fcc Pb / revTPSS / elastic constant C33 56.7 GPa / elastic constant C44 22.2 GPa / elastic constant C66 22.2 GPa; vs experiment: C44 = 14.4 GPa (single crystal, 293 K, adiabatic, vibrating rod resonance)
Fe2As (space group P4/nmm) / DFT (PBEsol) / elastic constant C33 346 GPa / elastic constant C44 25.3 GPa / elastic constant C66 71.2 GPa
Ca2MgSi2O7 (space group P-421m) / rVV10 / elastic constant C33 158 GPa / elastic constant C44 26.9 GPa / elastic constant C66 59.3 GPa; vs experiment: C33 = 151 GPa (295 K, piezoelectric resonance), C44 = 30 GPa (295 K, piezoelectric resonance), C66 = 54 GPa (295 K, piezoelectric resonance)
ferroelectric NaNO₂ / MS2 / elastic constant C33 68.7 GPa / elastic constant C44 14.3 GPa / elastic constant C66 10.7 GPa